Calculated properties

Formula, Space group, Case, Functional, Remark, Result, measured
MoTeO4, Cmmm, -, TPSS, -, N(E) within ~0.2 eV of EF 0.248 states/eV per atom; degree of spin polarisation around EF 98.68 %; largest local magnetic moment (spin contribution) 1.722 μ_B, -
SnSi4C5, R3m, -, PET-OMAD-S+D3(BJ) (machine-learned potential), without LO-TO splitting, highest-frequency Γ mode without LO–TO splitting 917 cm-1, -
Pd, -, -, GGA-PBE, -, "stiffness matrix element C44 67.13 GPa; Poisson's ratio νH in the Hill approximation 0.378; longitudinal wave speed cL in a polycrystal 4.449 km/s; speed of sound (shear waves, polycrystal) 1.970 km/s; Debye characteristic temperature from elastic data 266.4 K", "C44 72 GPa (fcc, 300 K), Poisson's ratio 0.39 (fcc, 298 K, annealed), longitudinal speed of sound 4540 m/s (fcc, 293 K), transverse speed of sound 1900 m/s (fcc), Debye temperature 275 K (from elastic constants, elastic constants extrapolated to 0 K)"
Pb2Ir2Eu, P4/nmm, -, PBE+U, -, V/N 24 A^3/atom, -
L12 TaIr3, Pm-3m, +1.5% biaxial strain in the (001) plane, WC, -, N(E) within ~0.2 eV of EF 0.384 states/eV per atom; average Fermi velocity 5.928 10⁵ m/s, -
Ga2PSb, P-4m2, "(001) biaxial strain, ε∥ = +3%, ε⊥ = 0", PET-OMAD-S (machine-learned potential), without LO-TO splitting, highest-frequency Γ mode without LO–TO splitting 297 cm-1, -
Ru2WZr3Si3, Amm2, under biaxial strain of +1% in the (100) plane, GGA-PBEsol, -, V/N 16 A^3/atom, -
w-BN, P63mc, under biaxial strain of +1% in the (0001) plane, GGA-PBE, -, εs 7, "unstrained BN (phase not stated): static permittivity 7.1 (298 K, from infrared measurement)"
TiHf2N3, I4/mmm, -, SevenNet-0 (machine-learned potential), -, formation energy from the elements -1.8 eV per atom, -
W3Ti4MoSi8, Pm, +1.6% biaxial strain in the (010) plane, LAK, -, N(E) within ~0.4 eV of EF 0.584 states/eV per atom, -
GaAl2InPAs3, Pm, -, HSE06@PBE, -, theoretical lowest direct bandgap 1.826 eV, -
La2SSe2, P-6m2, -1% biaxial strain in the (10-10) plane, GGA-PBE, -, lowest zone-center optical phonon frequency (negative if imaginary) -46.62 cm-1; average ε∞ 5.964; directionally averaged long-wavelength refractive index 2.442, -
TaNbSi2, Pmm2, [001] axis strained uniaxially by -2%, GGA-PBE, -, N(E) within ~0.2 eV of EF 0.392 states/eV per atom; average Fermi velocity 6.781 10⁵ m/s; strain energy 3.266 meV atom⁻¹; uniaxial stress (tension positive) -3.295 GPa, -
Cr2AgLiO4, P63/mmc, -, PBE+U, -, formation energy from the elements -2.0 eV per atom, -
SnRuSr2O6, I4/m, [110] axis strained uniaxially by -0.75%, GGA-PBE, not the ground state, magnetization M 0.2 Bohr magnetons per atom, -
rock-salt LaN, -, -, GGA-PBE, -, isotropic shear modulus μ (Hill approximation) 66.88 GPa; polycrystalline Young's modulus (Hill) 169.6 GPa; stiffness matrix element C11 202.7 GPa; stiffness matrix element C12 81.60 GPa; stiffness matrix element C44 71.49 GPa; Poisson's ratio νH in the Hill approximation 0.268, -
vacancy-ordered double perovskite PtCs2Cl6, -, under biaxial strain of -1.5% in the (001) plane, GGA-PBEsol, without LO-TO splitting, highest-frequency Γ mode without LO–TO splitting 334 cm-1, "unstrained PtCs2Cl6 (Fm-3m): highest zone-centre phonon 335 cm⁻¹ (powder, Raman)"
InGa3Al2N6, P3m1, -, PET-OMAD-S (machine-learned potential), -, lowest zone-center optical phonon frequency (negative if imaginary) 65.79 cm-1, -
SnSiO4, P-421m, -, r2SCAN+D3(BJ)-ATM, -, formation energy from the elements -2.3 eV per atom, -
wurtzite InSb, -, +2.25% [0001]/[11-20] shear strain, r²SCAN, without LO-TO splitting, highest-frequency Γ mode without LO–TO splitting 176 cm-1, "unstrained InSb (zinc blende, F-43m): highest zone-centre phonon 180 cm⁻¹ (Raman spectroscopy)"
Sn2GeSi5, Cm, [100] axis strained uniaxially by +2%, GFN1-xTB (tight binding), -, strain energy 2.469 meV atom⁻¹; uniaxial stress (tension positive) 1.645 GPa, -
SnSi5C4Ge2, P3m1, under biaxial strain of +1.5% in the (10-10) plane, r²SCAN, -, V/N 15 A^3/atom, -
ReSnS2Se2, Cm, -, r²SCAN, -, magnetization M 0.2 Bohr magnetons per atom, -
ReGd3C7, Cmcm, -, PBE+U, -, formation energy from the elements 0.2 eV per atom, -
TiSi, Cmmm, under biaxial strain of -1% in the (010) plane, GGA-PBE, -, N(E) within ~0.2 eV of EF 0.565 states/eV per atom; average Fermi velocity 4.304 10⁵ m/s; strain energy 2.009 meV atom⁻¹; mean biaxial stress (tension positive) -2.260 GPa, -
NbVO4, Cmmm, under biaxial strain of -1% in the (100) plane, GGA-PBE, -, maximum distance from Nb to its first-shell neighbors 2.008 Å; lattice strain Δd/d0 of the (100) planes 0.344 %, -
Sn2Ge5C, P3m1, -, GGA-PBEsol, -, cell length a 3.968 Å; lattice constant c 13.34 Å; volumetric mass density 5.593 g/cm³; average nearest-neighbor distance 2.379 Å, -
RuSrN2, P4/nmm, -, HSE, -, theoretical VBM–CBM gap 0.0 eV, -
Ge2Ga2Te5, Cm, -, vdW-DF, -, N(E) within ~0.2 eV of EF 0.354 states/eV per atom, -
FeZnO2, Pmmm, -, PET-OMat-S (machine-learned potential), doubtful, V/N 10 A^3/atom, -
Hf2AlKO6, P4/mmm, -, PBE0, -, theoretical lowest direct bandgap 2.427 eV, -
PtHfSi2, Pmn21, under biaxial strain of -2.4% in the (001) plane, PET-OMAD-S (machine-learned potential), -, V/N 15 A^3/atom, -